Simulation summary

HSE06 fit to orders run on GeTcO4 (I41md), transition: Néel finished: mean-field Néel temperature T_N from HSE06 energy mapping = 331 K, Curie-Weiss temperature from HSE06 energy mapping = -435 K, magnon bandwidth from HSE06 energy mapping = 56 meV, spin-wave velocity (HSE06, total-energy mapping) = 19.0 km s⁻¹
HSE06 fit to orders run on aluminum vanadium oxide Al2VO4 (P4122), transition: Néel finished: mean-field Néel temperature T_N from HSE06 energy mapping = 1099 K, Curie-Weiss temperature from HSE06 energy mapping = -1131 K
HSE06 fit to orders run on LiNbO3-type FeInO3, transition: Néel finished: mean-field Néel temperature T_N from HSE06 energy mapping = 569 K, Curie-Weiss temperature from HSE06 energy mapping = -611 K, magnon bandwidth from HSE06 energy mapping = 59 meV, spin-wave velocity (HSE06, total-energy mapping) = 20.8 km s⁻¹
HSE06 fit to orders run on Cu3MnScHfO6 (P6322), transition: Néel finished: mean-field Néel temperature T_N from HSE06 energy mapping = 1 K, Curie-Weiss temperature from HSE06 energy mapping = 0.0 K, magnon bandwidth from HSE06 energy mapping = 0.000 meV, spin-wave velocity (HSE06, total-energy mapping) = 0.0 km s⁻¹
HSE06 fit to orders run on NiO (P63/mmc), transition: Néel finished: mean-field Néel temperature T_N from HSE06 energy mapping = 337 K, Curie-Weiss temperature from HSE06 energy mapping = -293 K, magnon bandwidth from HSE06 energy mapping = 94 meV, spin-wave velocity (HSE06, total-energy mapping) = 28.7 km s⁻¹ [experiment: NiO (Fm-3m): highest magnon energy 117 meV (roughly, at 78 K, by inelastic neutron scattering, on a crystal with four domains); NiO (NaCl type, Fm-3m): Curie-Weiss temperature -1300 K]
HSE06 fit to orders run on Cr2Si5O12 (C2), transition: Néel finished: mean-field Néel temperature T_N from HSE06 energy mapping = 1040 K, Curie-Weiss temperature from HSE06 energy mapping = -1263 K, magnon bandwidth from HSE06 energy mapping = 126 meV, spin-wave velocity (HSE06, total-energy mapping) = 47.3 km s⁻¹
HSE06 fit to orders run on sodium copper oxide NaCu2O2 (Pnma), transition: Néel finished: mean-field Néel temperature T_N from HSE06 energy mapping = 46 K, Curie-Weiss temperature from HSE06 energy mapping = 41 K, magnon bandwidth from HSE06 energy mapping = 46 meV, spin-wave velocity (HSE06, total-energy mapping) = 2.6 km s⁻¹
HSE06 fit to orders run on VB2O4 (C2/c), transition: Néel finished: mean-field Néel temperature T_N from HSE06 energy mapping = 1229 K, Curie-Weiss temperature from HSE06 energy mapping = -1246 K, magnon bandwidth from HSE06 energy mapping = 211 meV, spin-wave velocity (HSE06, total-energy mapping) = 70.9 km s⁻¹
HSE06 fit to orders run on V2SiO4 (Fd-3m), transition: Néel finished: mean-field Néel temperature T_N from HSE06 energy mapping = 678 K, Curie-Weiss temperature from HSE06 energy mapping = -2095 K
HSE06 fit to orders run on rhombohedral BiFeO3, transition: Néel finished: mean-field Néel temperature T_N from HSE06 energy mapping = 716 K, Curie-Weiss temperature from HSE06 energy mapping = -805 K, magnon bandwidth from HSE06 energy mapping = 75 meV, spin-wave velocity (HSE06, total-energy mapping) = 26.2 km s⁻¹ [experiment: highest magnon energy 72.5 meV (at 5 K, by inelastic neutron scattering, on co-aligned single crystals)]
HSE06 fit to orders run on calcite-type FeBO3 (R-3c), transition: Néel finished: mean-field Néel temperature T_N from HSE06 energy mapping = 371 K, Curie-Weiss temperature from HSE06 energy mapping = -405 K, magnon bandwidth from HSE06 energy mapping = 39 meV, spin-wave velocity (HSE06, total-energy mapping) = 14.3 km s⁻¹
HSE06 fit to orders run on hafnium vanadium oxide HfV4O6 (Pnma), transition: Néel finished: mean-field Néel temperature T_N from HSE06 energy mapping = 1322 K, Curie-Weiss temperature from HSE06 energy mapping = -1821 K, magnon bandwidth from HSE06 energy mapping = 256 meV, spin-wave velocity (HSE06, total-energy mapping) = 57.1 km s⁻¹